{"formula": "MnCd4In8Sn3As16", "sg": "I-4m2", "xc": "r²SCAN+rVV10", "volume [Å³/atom]": 27.6}
{"formula": "MnZrO3", "sg": "R3c", "xc": "hybrid DFT (HSE06)", "volume [Å³/atom]": 12.1}
{"formula": "Ca12PdV7O32", "sg": "P1", "xc": "DFT (r2SCAN)", "volume [Å³/atom]": 12.6}
{"formula": "AlSn16(BF4)7F28", "sg": "Cm", "xc": "r²SCAN+rVV10", "volume [Å³/atom]": 15.2}
{"formula": "La2NBr2F", "sg": "Ibam", "xc": "hybrid DFT (HSE06)", "volume [Å³/atom]": 22.4}
{"formula": "CrSnSbO6", "sg": "P4_2nm", "xc": "hybrid DFT (HSE06)", "volume [Å³/atom]": 11.1}
{"formula": "Sm3Cu2Ga3", "sg": "Cmcm", "xc": "DFT (r2SCAN)", "volume [Å³/atom]": 21.0}
{"formula": "CuAgBe4", "sg": "F-43m", "xc": "DFT (r2SCAN)", "volume [Å³/atom]": 9.8}
{"formula": "Zn4Se3S", "sg": "R3m", "xc": "DFT (r2SCAN)", "volume [Å³/atom]": 21.9}
{"formula": "Th4Ge3Sb", "sg": "Cmmm", "xc": "DFT (r2SCAN)", "volume [Å³/atom]": 29.4}
{"formula": "Sr5Al3F19", "sg": "I4/m", "xc": "DFT (r2SCAN)", "volume [Å³/atom]": 13.1}
{"formula": "Sc2ZrN3", "sg": "I4/mmm", "xc": "DFT (r2SCAN)", "volume [Å³/atom]": 11.6}
{"formula": "MgSc6S8", "sg": "Fm-3m", "xc": "DFT (r2SCAN)", "volume [Å³/atom]": 18.7}
{"formula": "B2 PdCu", "experiment": "volume = 13.34 Å³/atom (diffraction)", "xc": "DFT (PBEsol)", "volume [Å³/atom]": 13.0}
{"formula": "NiGe8As7Te20", "sg": "Cm", "xc": "r²SCAN+rVV10", "volume [Å³/atom]": 26.9}
{"formula": "BaCdSe2", "sg": "Pnma", "xc": "r²SCAN+rVV10", "volume [Å³/atom]": 29.6}
{"formula": "BaCuAgBiSb", "sg": "P4/nmm", "xc": "r²SCAN+rVV10", "volume [Å³/atom]": 26.1}
{"formula": "Zr16H", "sg": "P3m1", "case": "no spin", "xc": "DFT (r2SCAN)", "volume [Å³/atom]": 22.3}
{"formula": "Ca2Pd2Si", "sg": "Fdd2", "xc": "DFT (LDA)", "volume [Å³/atom]": 19.8}
{"formula": "CuAl8", "sg": "I4/mmm", "xc": "DFT (r2SCAN)", "volume [Å³/atom]": 15.3}
{"formula": "Zr6Co23", "sg": "Fm-3m", "experiment": "volume = 13.17 Å³/atom (diffraction)", "xc": "r²SCAN+rVV10", "volume [Å³/atom]": 12.9}
{"formula": "NaBa4Al2B8O18Cl3", "sg": "P4_2nm", "experiment": "volume = 13.74 Å³/atom (293 K, diffraction)", "xc": "DFT (r2SCAN)", "volume [Å³/atom]": 13.9}
{"formula": "BaGe3SiO9", "sg": "P-6c2", "xc": "DFT (r2SCAN)", "volume [Å³/atom]": 13.5}
{"formula": "MgNb2O6", "sg": "P4_2/mnm", "experiment": "MgNb2O6 (Pbcn): volume = 11.31 Å³/atom (diffraction)", "xc": "hybrid DFT (HSE06)", "volume [Å³/atom]": 11.3}